HfO6SnSr2 [Fm-3m], lattice parameters set to Sr2HfGeO6 values; PBEsol (remark: without LO-TO splitting); ω_max(Γ) 981 cm⁻¹
hcp elemental iron, uniaxially strained by +3% along [11-20]; PW91 (remark: doubtful); average DOS within approximately ±0.2 eV of the Fermi level 1.309 states/eV per atom; mean Fermi velocity ⟨v_F⟩ 3.462 10⁵ m/s; strain energy per atom 12.24 meV/atom; uniaxial stress (+ tensile, − compressive) 11.87 GPa
Bi3SbTe6 [R3m], -1% biaxial strain parallel to (0001); r2SCAN+D3(BJ); strain energy per atom 1.546 meV/atom; ⟨σ_∥⟩ (tension positive) -0.715 GPa
dipotassium tetrabromopalladate (K2PdBr4) [P4/mmm]; PBEsol; mass density 3.610 g/cc; nearest-neighbor distance averaged over all atoms 2.702 angstrom; cell length a 7.345 angstrom; unit-cell edge length c 4.299 angstrom; mean distance between the Br site and its first-shell neighbors 2.433 angstrom [observed: density 3.559 g/cm³, a = 7.409, c = 4.309 Å (diffraction)]
Si2Sn [I41/amd]; LDA; ΔH_f 0.21 eV/atom
Zr2SeTe3 [P3m1]; r²SCAN (remark: doubtful: it includes the strain energy of another functional's geometry); ΔH_f -1.06 eV/atom
CdMnSe2 [Pm], +3% biaxial strain in the (100) plane, other dimensions held; PET-OMat-S (machine-learned potential); strain energy per atom 15.60 meV/atom; ⟨σ_∥⟩ (tension positive) 2.834 GPa
MoV3O8 [C2/m]; PBEsol; magnetization M 0.33 μB per atom